{"formula": "Tb4SmMn2Bi", "sg": "I4/mcm", "xc": "PBE", "ΔEf [eV atom⁻¹]": -0.14}
{"formula": "Sb2Te3", "sg": "R-3m, #166", "case": "uniaxial strain ε = +1.5% along [11-20]", "xc": "PBE+D3(BJ)", "remark": "without LO-TO splitting", "highest Γ-point phonon frequency [cm^-1]": 166, "measured": "unstrained Sb2Te3 (R-3m): highest zone-centre phonon 166.4 cm⁻¹ (Raman)"}
{"formula": "HfSnO4", "sg": "P-4m2, #115", "xc": "MACE-MPA-0+D3(BJ) (machine-learned potential)", "cell volume per atom [Å3/atom]": 11.3}
{"formula": "TaNbS5", "sg": "Imma, #74", "case": "2 GPa", "xc": "PBE", "longest center-to-vertex distance in the Ta coordination polyhedron [Å]": 2.634, "relative volume change [%]": -2.558}
{"formula": "Zr4VC5", "sg": "R-3m, #166", "xc": "PBE", "remark": "doubtful: it includes the strain energy of another functional's geometry", "ΔEf [eV atom⁻¹]": -0.78}
{"formula": "Ni2Cu3", "sg": "C2/m, #12", "case": "(100) plane strained biaxially by +1.5%", "xc": "PBE", "cell volume per atom [Å3/atom]": 11.6}
{"formula": "TiWC", "sg": "P3m1, #156", "xc": "PBEsol", "remark": "doubtful: it includes the strain energy of another functional's geometry", "ΔEf [eV atom⁻¹]": -0.49}
{"formula": "RuSi2", "sg": "Fm-3m, #225", "xc": "PW91", "wavenumber of the lowest-lying optical phonon at the Brillouin zone centre (negative if imaginary) [cm^-1]": 225.7}
{"formula": "ordered GaTe0.25Se0.5S0.25", "sg": "P3m1, #156", "case": "P3m1 chemical order, 12% hetero-pairs", "xc": "r2SCAN", "remark": "doubtful: it includes the strain energy of another functional's geometry", "E_rel (reference: P3m1 ordering, 25% unlike pairs) [meV/atom]": -0.153}
{"formula": "ordered In0.75Ga0.25As0.5Sb0.5", "sg": "Cm, #8", "case": "(010) plane strained biaxially by -1.2%", "xc": "r2SCAN", "cell volume per atom [Å3/atom]": 29.8}
{"formula": "ZnMn2O4", "sg": "Imma, #74", "case": "(001) plane strained biaxially by +0.5%", "xc": "LDA", "magnetic moment [μB per atom]": 0.29}
{"formula": "SrCaTiSnO6", "sg": "I-4, #82", "xc": "rigid-ion Morse (force field)", "cell volume per atom [Å3/atom]": 12.3}
{"formula": "Ti3NbN4", "sg": "P4/mmm, #123", "case": "uniaxial strain ε = +2.4% along [110]", "xc": "PBEsol", "DOS near EF (about ±0.2 eV) [states/eV per atom]": 0.438}
{"formula": "NaLaW2Se8", "sg": "I-4, #82", "xc": "PET-OMat-S (machine-learned potential)", "cell volume per atom [Å3/atom]": 28.8}
{"formula": "fcc Au", "xc": "LDA", "bulk modulus B [GPa]": 191, "measured": "bulk modulus 173.2 GPa (fcc, 293 K)"}
{"formula": "CsPbF3", "sg": "I4/mcm, #140", "xc": "PBE", "D_calc [g/cm^3]": 5.697, "⟨dNN⟩ [Å]": 2.602, "lattice parameter along the a axis [Å]": 6.854, "lattice constant c [Å]": 9.856, "smallest separation between any lead atom and another atom [Å]": 2.464, "measured": "CsPbF3 (Pm-3m): density 6 g/cm³"}
{"formula": "HfTaSi2", "sg": "P4/mmm, #123", "xc": "PBEsol", "elastic modulus C13 [GPa]": 41.09, "elastic modulus C33 [GPa]": 367.6, "elastic modulus C44 [GPa]": 26.88, "isotropic Poisson ratio (VRH)": 0.323, "polycrystalline longitudinal sound velocity [km s⁻¹]": 4.808, "speed of sound (shear waves, polycrystal) [km s⁻¹]": 2.459}
{"formula": "Zr6TiN7", "sg": "R-3m, #166", "case": "(0001) plane strained biaxially by +0.5%", "xc": "PET-OMat-S (machine-learned potential)", "cell volume per atom [Å3/atom]": 11.8}
{"formula": "YAgTi2O6", "sg": "I-42m, #121", "xc": "PBE", "cell volume per atom [Å3/atom]": 11.5}
{"formula": "NbMoS2Se2", "sg": "Cm", "xc": "GFN1-xTB (tight binding)", "DOS near EF (about ±0.2 eV) [states/eV per atom]": 0.733}
{"formula": "Rh2ZnGe3", "sg": "Fmm2, #42", "case": "in the Rh2CdGe3 lattice", "xc": "LAK", "DOS near EF (about ±0.2 eV) [states/eV per atom]": 0.425}
{"formula": "RhAuPb4", "sg": "I422, #97", "xc": "PBE", "cell volume per atom [Å3/atom]": 25.1}
{"formula": "CoNi3Si4", "sg": "Pm", "xc": "GFN1-xTB (tight binding)", "cell volume per atom [Å3/atom]": 13.3}
{"formula": "KInF4", "sg": "I-4m2", "xc": "PET-MAD-S 1.6+D3(BJ) (machine-learned potential)", "cell volume per atom [Å3/atom]": 16.4}
{"formula": "ordered W0.25Mo0.75S0.75Te1.25", "sg": "Pm, #6", "case": "3 GPa", "xc": "rev-vdW-DF2", "lattice parameter along the a axis [Å]": 5.765, "unit-cell edge length b [Å]": 3.355, "lattice constant c [Å]": 13.39, "D_calc [g/cm^3]": 7.736, "⟨dNN⟩ [Å]": 2.531, "d_min(Te–first shell) [Å]": 2.704}
{"formula": "CdO", "sg": "Fm-3m", "xc": "PBE", "Hill shear modulus [GPa]": 43.48, "VRH Young's modulus [GPa]": 117.1, "elastic modulus C11 [GPa]": 179.4, "elastic modulus C12 [GPa]": 100.7, "elastic modulus C44 [GPa]": 46.45, "isotropic Poisson ratio (VRH)": 0.346}
{"formula": "BiAlO3", "sg": "R3m, #160", "case": "(0001) plane strained biaxially by +1%", "xc": "LDA", "cell volume per atom [Å3/atom]": 10.8}
{"formula": "vacancy-ordered double perovskite K2PtBr6", "xc": "PBE", "calculated lowest direct bandgap [eV]": 1.170}
{"formula": "BN", "sg": "F-43m, #216", "case": "(001) plane strained biaxially by +1%", "xc": "PBE", "static k value": 7.1, "measured": "unstrained BN (cubic, F-43m): static permittivity 7.1 (300 K, IR reflectivity)"}
{"formula": "rock-salt TaC", "sg": "Fm-3m, #225", "xc": "LDA", "remark": "without LO-TO splitting", "highest Γ-point phonon frequency [cm^-1]": 574}
{"formula": "Tl5RbCl5Br", "sg": "Pmmm, #47", "case": "(001) biaxial strain, ε∥ = -2.4%, ε⊥ = 0", "xc": "PBE", "⟨dNN⟩ [Å]": 3.223, "d_min(Rb–first shell) [Å]": 3.239, "longest center-to-vertex distance in the Rb coordination polyhedron [Å]": 3.300}
{"formula": "LaLuAl2O6", "sg": "I-42m, #121", "xc": "r2SCAN", "hole effective mass (harmonic mean over directions) [m0]": 1.037}